When unstrained Si3N4 (cubic spinel, Fd-3m) is measured, the band gap is 4.8 eV (powder, soft X-ray absorption and emission spectroscopy). At the PBE0@PBE level, willemite-II Si₃N₄ (+3% biaxial strain in the (111) plane, other dimensions held) shows a calculated smallest direct gap of 5.828 eV. According to HSE06@PBE, LuTaO4 in P-4m2 (at 20 GPa) has a calculated smallest direct gap of 4.981 eV.